DFT results

1. cubic CsMnI₃ [Pm3̄m]: PET-OMat-S (machine-learned potential) cell volume per atom 40.3 Å3/atom [experiment: CsMnI3 (P63/mmc): volume = 40.42 Å³/atom (diffraction)]
2. orthorhombic GeH₃Cl [Cmc2₁], using the SiH₃Cl cell parameters: vdW-DF electron effective mass m* 0.63 m_0